Benchmark for C4H8B8N2 (C2/c)

### Volume
| source | value | notes |
|---|---|---|
| r2SCAN+rVV10 | 9.98 Å³/atom | calculated |
| measured | 10.68 Å³/atom | 173 K, diffraction |